First-principles data

compound; symmetry; system; method; mean atomic volume [Å³ per atom]; experiment
NbTi2Si2C5; P3m1; -; DFT (r2SCAN); 12.2; -
AgCu; P21/m; +1.5% uniaxial strain along [001]; MACE-MPA-0 (machine-learned potential); 15.2; -
PbSnS₂; P4/mmm; -; DFT-PBEsol; 24.6; -
BaAg2InSe4; I-42m; -; MS0; 27.5; -
Li₂SrGeSe₄; I4̄2m; at 2 GPa; DFT (r2SCAN); 23.1; -
LuCrB₄; Cmmm; -; DFT (r2SCAN); 9.3; -
WMo₂; P1̄; at 10 GPa; DFT-PBEsol; 15.0; -
Sc₈FeCu₂; C2/m; -; MACE-MPA-0 (machine-learned potential); 20.1; -
CoPdPt; Imm2; -; EAM (force field); 13.5; -
PbCoS₂; P4/nmm; non-spin-polarized; DFT-PBEsol; 18.5; -
Ru₄FeAl₃; P4/mmm; uniaxially strained by -0.75% along [001]; PET-OMat-S (machine-learned potential); 13.3; -
fergusonite YNbO4; C2/c; -1.5% biaxial strain in the (010) plane; DFT-PBEsol; 11.9; unstrained YNbO4 (C2/c): volume 12.22 Å³/atom (diffraction)